Crystal, Symmetry, Case, Theory, Theoretical energy band gap [eV], measured
ZnSnAsP, "I2₁2₁2₁, no. 24", "uniaxial [100] strain of +3.6%, laterally clamped", M06-SX, 1.04, -
Na₃BrI₂, "P1, no. 1", "P1 ordered phase, 50% dissimilar pairs", PBEsol+D3(BJ), 3.76, -
YCo2NiGa4, R-3m, -1.5% uniaxial strain along [0001], DFT-PBEsol, 0.00, -
RbSrSb, "P6₃/mmc, no. 194", -, HSE12, 1.28, -
Ba₂TiSnO₆, "Fm-3m, no. 225", -, PBEsol+U, 2.71, -
PtO2, Pa-3, +1.2% biaxial strain in the (111) plane, DFT-PBEsol, 0.00, "PtO2 (P-3m1): band gap 1.8 eV (nanostructure, quoted from Jin et al.)"
FeB4, Pnnm, +2% uniaxial strain along [010], OFR2, 0.00, "unstrained FeB4 (Pnnm): band gap 0 eV (a metal, no gap)"
MnCl₂, "Cmc2₁, no. 36", -, DFT-HSE06, 4.99, -